First-principles data

Experimentally, BiPt (P63/mmc) has a volume of 22.13 Å³/atom (diffraction). Within rSCAN, NiAs-type BiPt [P63/mmc] is found to have a mean atomic volume of 23.1 Å³/atom. Within PET-OMAD-S (machine-learned potential), TaGeSi [#107] (under biaxial strain of +1.5% in the (001) plane, other dimensions fixed) is found to have a total energy per atom referenced to zero strain of 7.509 meV per atom and an average in-plane stress (σ_xx + σ_yy)/2 (tensile > 0) of 5.135 GPa.